Q: What does PBE give for AlRu (Pm3̄m, #221) (in the HfRu lattice)?
A: The density of states within about 0.2 eV of the Fermi level is 1.074 states/eV per atom and the mean Fermi velocity is 4.321 10⁵ m/s.

Q: What does PBEsol give for ReMoO₆ (P4/mmm, #123) (under biaxial strain of +1.6% in the (001) plane)?
A: The volume is 14 Å³ per atom.

Task: estimate the LDA result for WRe₃Se₂Te₆ (P3m1, #156).
Answer: density of states within about 0.4 eV of the Fermi level 0.671 states/eV per atom

Task: estimate the PBE result for Zn4SSe2Te (P3m1) (remark: without LO-TO splitting).
Answer: highest zone-center phonon 300 cm⁻¹

Task: estimate the PBE+D3(BJ) result for AsSbCl₃I₃ (P3, #143).
Answer: formation energy -0.7 eV per atom

Q: What does PBEsol give for Zr₃Si₃N₈ (R3̄m, #166) (+1.5% uniaxial deformation along [112̄0])?
A: The lattice constant a is 5.870 Å, the lattice constant c is 15.16 Å, the density is 5.120 g/cm³, the mean distance to the nearest neighbour is 1.965 Å, the shortest distance from Zr to its first shell of neighbours is 2.013 Å and the longest distance from Zr to its first shell of neighbours is 2.185 Å.

Q: What does PBE give for PtNiGe₂ (Pmc2₁, #26) (under biaxial strain of -2.4% in the (001) plane)?
A: The volume is 15 Å³ per atom.

Q: What does vdW-DF-cx give for ReSSe (P3̄m1, #164) (in the WSSe lattice)?
A: The density of states within about 0.2 eV of the Fermi level is 0.732 states/eV per atom.

Task: estimate the PBEsol result for CoCu (Cmmm) (at 20 GPa).
Answer: volume 10 Å³ per atom

Q: What does SevenNet-0 (machine-learned potential) give for GaAlNSb (Pmm2, #25) (remark: doubtful: it relaxed to a cell whose proportions differ from the given one's by over 8%)?
A: The volume is 19 Å³ per atom.

Task: estimate the PBEsol result for LaAl₃C₃ (P6₃/mmc, #194) (under biaxial strain of +1.2% in the (0001) plane).
Answer: theoretical band gap 0.0 eV

Q: What does PET-MAD-S 1.6 (machine-learned potential) give for W₂MoO₉ (Cmmm, #65) (remark: without LO-TO splitting)?
A: The highest zone-center phonon is 924 cm⁻¹.

Q: What does PBEsol give for rock-salt InAs (-0.8% uniaxial deformation along [110])?
A: The theoretical band gap is 0.0 eV.
Experiment gives unstrained InAs (sphalerite, F-43m) a band gap of 0.36 eV (at Γ).

Q: What does MACE-MPA-0 (machine-learned potential) give for Mg2Ni (I4/mcm) (remark: without LO-TO splitting)?
A: The highest zone-center phonon is 265 cm⁻¹.

Task: estimate the r2SCAN result for WTi₂VS₈ (Cmm2, #35) (under biaxial strain of +3.6% in the (001) plane).
Answer: longest distance from Ti to its first shell of neighbours 2.590 Å and strain normal to the (001) plane -2.203 %

Task: estimate the r2SCAN result for Ta₃WN₄ (Imm2, #44) (under biaxial strain of -2% in the (010) plane).
Answer: volume 10 Å³ per atom

Q: What does PBEsol give for Zn3STe2 (C222) (+1.2% biaxial strain in the (001) plane)?
A: The hole mass (harmonic mean over directions) is 0.223 m_e, the energy relative to the unstrained cell is 1.376 meV/atom and the mean in-plane stress, positive in tension is 0.864 GPa.

Q: What does r2SCAN give for Zn5S3SeTe (Imm2)?
A: The electron effective mass is 0.16 electron masses.

Task: estimate the PBEsol result for NiAgCu4 (R-3m).
Answer: density 8.041 g/cm³, mean distance to the nearest neighbour 2.354 Å, lattice constant a 3.710 Å, lattice constant c 21.87 Å and mean distance from the Ni site to its 8 nearest neighbours 2.332 Å

Q: What does AM05 give for Mn2P (P-62m)?
A: The density of states within about 0.2 eV of the Fermi level is 0.899 states/eV per atom, the spin polarisation near the Fermi level is 44.79 % and the largest spin moment on one atom is 2.551 μB.
Experimentally, it has an ordered moment of 1.68 μB (hexagonal, for Mn, 4.2 K, Mn II site).

Task: estimate the PBEsol result for La3GeN3O2 (Fmm2).
Answer: formation energy -1.9 eV per atom

Q: What does PBEsol give for CoPtNi₂Si₄ (Pm, #6) (+2% uniaxial deformation along [001])?
A: The volume is 13 Å³ per atom.

Q: What does PBEsol give for TiSiO₄ (C2, #5)?
A: The lattice constant a is 14.32 Å, the lattice constant b is 5.108 Å, the lattice constant c is 9.316 Å, the density is 2.599 g/cm³, the mean distance to the nearest neighbour is 1.692 Å and the β of the conventional cell is 128.0 °.

Task: estimate the PBEsol result for NbMoPt₄Si₆ (Pm, #6) (-1% uniaxial deformation along [010]).
Answer: volume 15 Å³ per atom

Task: estimate the PBEsol result for Zn₂Al₂O₅ (P6₃/mmc, #194) (under biaxial strain of -3% in the (101̄0) plane).
Answer: theoretical band gap 2.2 eV

Task: estimate the r2SCAN result for rock-salt HgS (NaCl-type starting structure) (remark: doubtful: it includes the strain energy of another functional's geometry).
Answer: energy relative to the Cmcm structure -87.15 meV/atom

Task: estimate the SCAN result for L12 Ni3Fe (Pm-3m).
Answer: volume 11 Å³ per atom
Experimentally, it has a volume of 11.14 Å³/atom (diffraction).

Task: estimate the GLLB-SC result for CsCl-type CsAu (at 4 gigapascals).
Answer: hole mass (harmonic mean over directions) 0.186 m_e

Q: What does PBE0 give for NbSe₂F (Amm2, #38) (remark: doubtful: the run may have ended in a false, metastable or unconverged electronic or spin state)?
A: The theoretical band gap is 0.6 eV.

Q: What does PBE+D3(BJ) give for CdZnP₂S₆ (C2, #5) (under biaxial strain of -2% in the (001) plane)?
A: The lattice constant a is 5.936 Å, the lattice constant b is 10.28 Å, the lattice constant c is 6.758 Å, the density is 3.632 g/cm³, the mean distance to the nearest neighbour is 2.141 Å and the shortest distance from Zn to its first shell of neighbours is 2.530 Å.

Q: What does PBE give for CdScInO4 (R3m) (+1.5% uniaxial strain along [0001])?
A: The hole mass (harmonic mean over directions) is 2.282 m_e, the energy relative to the unstrained cell is 1.703 meV/atom and the uniaxial stress, positive in tension is 2.581 GPa.

Q: What does PBE+D3(BJ) give for AlB₃Sb₄ (P6̄m2, #187)?
A: The formation energy is 1.0 eV per atom.